Computed values

1. D019 Co3Pt (space group P6_3/mmc, No. 194): r2SCAN meta-GGA V/N 12.0 Å³ per atom
2. Mg2Pd5Cu (space group Pbam, No. 55): r2SCAN meta-GGA V/N 14.8 Å³ per atom
3. Mg3Zn12SnS16 (space group I-43m): r2SCAN meta-GGA V/N 20.9 Å³ per atom
4. Na2HfO3 (space group C2/m, No. 12): r2SCAN meta-GGA V/N 12.2 Å³ per atom
5. Fe2Co5 (space group C2/m, No. 12): r2SCAN meta-GGA V/N 11.2 Å³ per atom
6. Zr8Ge7MoO32 (space group I-4, No. 82): HSE06 hybrid DFT V/N 10.5 Å³ per atom
7. BaTi2O5 (space group C2, No. 5): HSE06 hybrid DFT V/N 12.7 Å³ per atom; vs measured: volume = 12.70 Å³/atom (293 K, diffraction)
8. SnGe4Te4Se (space group R3m, No. 160): vdW-DF-cx V/N 26.7 Å³ per atom
9. GeSe2 (space group Fdd2, No. 43): r2SCAN+rVV10 V/N 29.2 Å³ per atom
10. CsK2Ho(PO4)2 (space group P-3m1): r2SCAN+rVV10 V/N 15.4 Å³ per atom; vs measured: volume = 16.04 Å³/atom (293 K, diffraction)
11. Ti3Mn2Rh (space group P4/mmm, No. 123): r2SCAN meta-GGA V/N 13.7 Å³ per atom
12. Na2Ti6O13 (space group C2/m): r2SCAN meta-GGA V/N 12.2 Å³ per atom; vs measured: volume = 12.20 Å³/atom (diffraction)
13. Al35SiAs36 (space group P-3m1): GGA-PBEsol V/N 18.0 Å³ per atom
14. Li7VAs4 (space group C2/c, No. 15): r2SCAN meta-GGA V/N 17.8 Å³ per atom
15. Ba3Zr2O7 (space group I4/mmm, No. 139): r2SCAN+rVV10 V/N 15.9 Å³ per atom
16. Sr2AgAuO4 (space group C2/m, No. 12): HSE06 hybrid DFT V/N 15.7 Å³ per atom
17. Hf3Bi2Sb (space group Cmcm, No. 63): r2SCAN meta-GGA V/N 24.0 Å³ per atom
18. TiSe5 (space group Cmcm, No. 63): vdW-DF3-opt2 V/N 24.0 Å³ per atom
19. Sb4Te2SeS3 (space group Pmc2_1, No. 26): r2SCAN+rVV10 V/N 27.6 Å³ per atom
20. spinel Lu2CdSe4: r2SCAN+rVV10 V/N 27.1 Å³ per atom
21. Li2HfN2 (space group P-3m1): r2SCANh V/N 9.8 Å³ per atom
22. Ca6N3HI2 (space group P-3m1): HSE06 hybrid DFT V/N 20.5 Å³ per atom
23. Y17Bi6SbO36 (space group P1, No. 1): r2SCANh V/N 15.5 Å³ per atom
24. SrHf(BO3)2 (space group R-3, No. 148): HSE06 hybrid DFT V/N 12.2 Å³ per atom